Calculated properties

- HgZnTe2 (P3m1): LC-ωPBE calculated energy band gap 5.13 eV
- Fe4GaIr2Ru2Ti4Zn3 (Fmm2), at p = 4 GPa: r²SCAN cell parameter a 8.425 Å, unit cell dimension b 8.417 Å, length of lattice vector c 11.95 Å, volumetric mass density 9.932 g/cc, mean distance to the closest neighbouring atom 2.548 Å, shortest Fe nearest-neighbour distance 2.509 Å
- Sc3GeN (Pm-3m), at 12 GPa: r²SCAN+SOC cell volume per atom 15.1 Å3/atom
- Ag2Al4Cu (R3m): r²SCAN cell volume per atom 15.6 Å3/atom
- BiCaLaO6Zr (R3): r²SCAN heat of formation -3.07 eV atom⁻¹
- Ta3Te8W (P-6m2): rev-vdW-DF2 heat of formation -0.24 eV atom⁻¹
- C18H8N4Te2 (C2/m), +2% (001) biaxial strain, out-of-plane dimension fixed: r²SCAN+D3(BJ) mean distance to the closest neighbouring atom 1.273 Å, shortest N nearest-neighbour distance 1.303 Å, longest N–neighbour distance in the first coordination sphere 1.364 Å
- orthorhombic Sr2Ge (Pnma): r²SCAN volumetric mass density 4.071 g/cc, mean distance to the closest neighbouring atom 3.208 Å, cell parameter a 8.158 Å, unit cell dimension b 5.169 Å, length of lattice vector c 9.592 Å, average distance from the Ge site to its 9 nearest neighbors 3.417 Å [measured: a = 8.13, b = 5.2, c = 9.58 Å (diffraction, on the paper's own axes)]